## GaAl₂P₃ (P3m1, trigonal)
HSE06@PBE results
theoretical band gap: 2.26 eV

## Hf₄PtCd, slab model of the (100) surface, film thickness ca. 12 Å, Miller indices {001} in the underlying tetragonal lattice, Ta substitution at the outermost Hf positions
DFT (PBE) results
theoretical band gap: 0.00 eV

## ordered Hf₀.₅Ti₀.₅O₂, slab model of the (001) surface, approximately 7 Å thick, indexed in the ordered unit cell, with Te on the outermost O sites
HSE06 hybrid DFT results
theoretical band gap: 1.10 eV

## RuGe (110) surface (Pm3̄m, cubic), 17.0 Å slab
r2SCAN+rVV10 results
theoretical band gap: 0.00 eV
expt.: bulk RuGe (B20 cubic, P213): band gap 0.15 eV (ceramic, electrical resistivity)

## TiRhCoAl (P4mm), (110) surface, 6.4 Å film
revPBE results
theoretical band gap: 0.00 eV

## α-CsCl (110) surface (Pm3̄m, cubic), 17.3 Å slab
HSE06@PBE results
theoretical band gap: 5.68 eV
expt.: bulk CsCl (Pm-3m): band gap 8.2 eV

## insoluble anhydrite (CaSO₄), (001) surface plane, 14.0 Å slab
r2SCAN meta-GGA results
theoretical band gap: 6.38 eV

## In2Si2O7 (Fd-3m)
r2SCAN meta-GGA results
theoretical band gap: 2.68 eV

## GaAs
DFT (PBE) results
theoretical band gap: 0.50 eV
expt.: band gap 1.43 eV (bulk)

## ordered Sn₀.₅Ge₀.₅O₂ (100) surface (P4̄2₁m, tetragonal), 4.6 Å slab
HSE06@PBE results
theoretical band gap: 4.30 eV

## ZnTiAs2S8 (C2), sheet, 2 layers
HSE06 hybrid DFT results
theoretical band gap: 1.28 eV

## Al3NPAs (Imm2), (010) surface, 5.5 Å film
DFT (PBEsol) results
theoretical band gap: 0.00 eV

## Hf₃ZrSSe₇ (Cm, monoclinic), nanosheet, 2 monolayers
PBE+D3(BJ) results
theoretical band gap: 0.40 eV

## CrB-type CaSi (Cmcm)
revPBE+D3(BJ) results
theoretical band gap: 0.00 eV

## B4 MgO (101̄0) surface, 11.4 Å slab
DFT-LDA results
theoretical band gap: 2.83 eV
expt.: bulk MgO (rock-salt, Fm-3m): band gap 7.8 eV (approximate)

## ordered KI₀.₇₅Cl₀.₂₅ (Im3̄m, cubic)
PBE0 results
theoretical band gap: 5.36 eV

## GaAlO3 (Cm)
DFT (PBE) results
theoretical band gap: 2.95 eV
expt.: GaAlO3 (alloy, R-3c): band gap 6.45 eV (film, XPS energy-loss onset)

## SnGe2Te3 (Cm), (010) surface, 8.6 Å film
HSE06@PBE results
theoretical band gap: 1.01 eV

## ordered Mg₀.₅Zn₀.₅Cl₂ (C2/m, monoclinic), nanosheet, 2 monolayers
DFT-LDA results
theoretical band gap: 4.81 eV

## ZnGeN₂ (112̄0) surface (R3m, rhombohedral), 8.1 Å slab
r2SCAN meta-GGA results
theoretical band gap: 0.62 eV
expt.: bulk ZnGeN2 (orthorhombic, Pna21): band gap 3.3 eV (direct)

## arsenopyrite FeAsS (001) surface, 7.9 Å slab
DFT (PBE) results
remark: doubtful
theoretical band gap: 0.00 eV
expt.: bulk FeAsS (P21/c): band gap 0.78 eV

## RuCoCuAl₃ (Amm2, orthorhombic)
DFT (PBEsol) results
theoretical band gap: 0.00 eV

## InSb (110) surface, 9.4 Å slab
revPBE results
theoretical band gap: 0.80 eV
expt.: bulk InSb (zincblende, F-43m): band gap 0.18 eV (298 K)

## NaAuO₂ (C2/m, monoclinic)
PBE0@PBE results
theoretical band gap: 3.55 eV